| formula | space group | system | functional | remark | result | experiment |
|---|---|---|---|---|---|---|
| Y4RuNi3 | P4/mmm | - | DFT-HSE06 | - | calculated energy band gap 0.00 eV | - |
| TiIrCoAl | F-43m | - | DFT-HSE06 | - | bulk modulus B 200 GPa | - |
| GdPb3 | R-3m | - | DFT-PBEsol | - | length of lattice vector a 6.797 Å; c-axis lattice parameter 8.364 Å; mass per unit volume 11.59 g/cm^3; mean nearest-neighbor separation 3.399 Å; average distance between Gd and its 12 nearest neighbours 3.404 Å | - |
| Al5N2P2As | R3m | ε = -3% along [1-100], all other strain components zero | DFT-r2SCAN | without LO-TO splitting | highest optical phonon frequency at Γ 734 cm⁻¹ | - |
| D022 TaAl3 | I4/mmm | - | DFT-PBEsol | - | average volume per atom 15.6 Å^3/atom | volume = 15.75 Å³/atom (293 K, diffraction) |
| HfSSe | P3m1 | - | r2SCAN+D3(BJ) | - | calculated energy band gap 0.66 eV | - |
| BiSbIn2O6 | Pmn21 | - | DFT-PBEsol | - | bulk modulus B 131 GPa | - |
| InGaSTe2 | Cc | - | DFT-r2SCAN | without LO-TO splitting | highest optical phonon frequency at Γ 369 cm⁻¹ | - |
| NaLi5 | P-62m | - | PET-OMAD-S (machine-learned potential) | - | bulk modulus B 12 GPa | - |
| ZrSn2S4Se2 | Cm | +0.75% biaxial strain in the (010) plane | PET-OMat-S+D3(BJ) (machine-learned potential) | - | minimum optical phonon frequency ω_min at the Γ point (imaginary modes negative) 39.18 cm⁻¹ | - |
| Ba3SrAg4Se6 | Cm | -0.5% equibiaxial strain in (100) | DFT-PBEsol | - | average volume per atom 26.4 Å^3/atom | - |
| CsAgH3 | I4/mmm | - | DFT-PBEsol | - | electron effective mass 0.86 m_0 | - |
| Cs2ZnCl4F | P4/mmm | - | SevenNet-l3i5 (machine-learned potential) | - | enthalpy of formation -1.60 eV atom⁻¹ | - |
| Rb2TaSBr5 | I4mm | - | rev-vdW-DF2 | without LO-TO splitting | highest optical phonon frequency at Γ 465 cm⁻¹ | - |
| Mg3NiSc4 | Im-3m | - | DFT-PBEsol | - | bulk modulus B 62 GPa | - |
| SiSO | I212121 | - | HSE12s | - | calculated energy band gap 4.79 eV | - |